## Fe-Al compound Fe3Al5 (space group P4/mmm), neutral V_Fe (site 1 of 2), periodic cell with 32 atoms
DFT-LDA results
remark: doubtful
density of states within about 0.4 eV of the Fermi level: 0.846 states/eV per atom
net spin moment of the cell: 0.000 μB
largest spin moment on one atom: 0.000 μB

## Li3SbNi2O6 (space group C2/m)
r2SCAN+rVV10 results
largest spin moment on one atom: 1.663 μB
experiment: ordered moment = 1.62 μB (for Ni, low-temperature neutron powder diffraction)

## europium tin fluoride (EuSnF7) (space group P21), (100)-oriented surface, 11.8 Å thick film
DFT (r2SCAN) results
magnetic moment: 0.7 μB/atom

## magnesium titanium carbide (MgTi3C) (space group Pm-3m)
HISS results
density of states within about 0.4 eV of the Fermi level: 0.398 states/eV per atom

## barium gold phosphide (Ba2AuP) (space group Fm-3m), (110)-oriented surface, 11.0 Å thick film
DFT (r2SCAN) results
surface energy: 0.5 J/m2

## ZrNi12 (space group I4/mmm), neutral Zr-on-Ni antisite (10-fold site), 26-atom cell, Zr-rich
hybrid DFT (HSE06) results
remark: doubtful: it includes the strain energy of another functional's geometry
formation energy: 0.8 eV

## Ru-Cu-Al compound RuCu2Al6 (space group P-3m1), (0001)-oriented surface, 10.2 Å thick film
DFT (r2SCAN) results
work function: 4.0 eV

## potassium mercury aluminum sulfide (KHg2AlS4) (space group I222), (100)-oriented surface, 12.8 Å thick film
PET-OMAD-S (machine-learned potential) results
surface energy: 0.5 J/m2

## Ga5AlN5As (space group P3)
DFT (PBEsol) results
elastic constant C13: 81.02 GPa
elastic constant C33: 322.2 GPa
elastic constant C44: 74.95 GPa
median energy of the optical transitions: 5.902 eV
Poisson's ratio (Hill average): 0.264
Vickers hardness (empirical estimate): 13.28 GPa

## Pt-Al compound Pt2Al3 (space group P-3m1), W_Pt, 1-in-18 replacement
DFT (r2SCAN) results
density of states within about 0.4 eV of the Fermi level: 0.281 states/eV per atom

## Ti6CuAl2 (space group P-62m)
DFT (PBEsol) results
elastic Debye temperature: 484.0 K

## Sc2HfN3 (space group P-3m1)
SCAN results
density of states within about 0.4 eV of the Fermi level: 0.172 states/eV per atom

## BaPtZn4 (space group Pmma), neutral Zn vacancy (site 2 of 3), 24-atom cell
hybrid DFT (HSE06) results
density of states within about 0.4 eV of the Fermi level: 0.402 states/eV per atom

## Pt-Co-Au-Zn compound Pt8CoAuZn6 (space group Cmmm)
SevenNet-l3i5 (machine-learned potential) results
bulk modulus: 188 GPa

## Au-In-Sn-Bi compound Au3InSnBi (space group R3), neutral V_Au, periodic cell with 24 atoms
DFT (PBEsol) results
density of states within about 0.4 eV of the Fermi level: 0.418 states/eV per atom

## Y-Au-Zn-Ga compound Y2Au4ZnGa3 (space group P-4m2)
optB88-vdW results
density of states within about 0.4 eV of the Fermi level: 0.487 states/eV per atom

## ytterbium silicide (Yb5Si3) (space group P63/mcm), (10-11)-oriented surface, 7.1 Å thick film
DFT (r2SCAN) results
calculated band gap: 0.0 eV

## Mg-Ir-Ni-Ga compound MgIr4NiGa2 (space group P4/mmm)
PBEsol+DMFT results
largest lasting moment of a d shell in the paramagnet: 0.380 μB
largest instantaneous moment of a d shell: 1.081 μB

## Ta-W-Mo compound Ta3W2Mo2 (space group P-1), (010)-oriented surface, 6.0 Å thick film
PET-MAD-S 1.6 (machine-learned potential) results
remark: doubtful: a label or description may not fit the structure that was computed
surface energy: 3.5 J/m2

## sodium platinum telluride (Na2PtTe2) (space group Cmc21), As_Te (5-fold site), 1-in-12 replacement
DFT (r2SCAN) results
lattice constant a: 3.929 Å
lattice constant b: 11.42 Å
lattice constant c: 12.12 Å
mean distance from the doped site to its 2 nearest neighbours: 2.435 Å
change in volume per atom: -0.994 %

## Ir-In compound Ir2In3 (space group P-3m1), (0001)-oriented surface, 22.0 Å thick film
DFT (r2SCAN) results
work function: 4.4 eV

## SnSi3Ge4C8 (space group Fmm2)
DFT (r2SCAN) results
volume: 12 Å³/atom

## lutetium yttrium oxide (LuYO4) (space group Cm), (010)-oriented surface, 7.3 Å thick film
DFT (PBEsol) results
ionization potential: 4.2 eV

## Mo-Ru compound MoRu2, (0001) film, thickness ~13 Å, Co replacing the outermost Ru atoms
DFT-LDA results
remark: doubtful
work function: 4.7 eV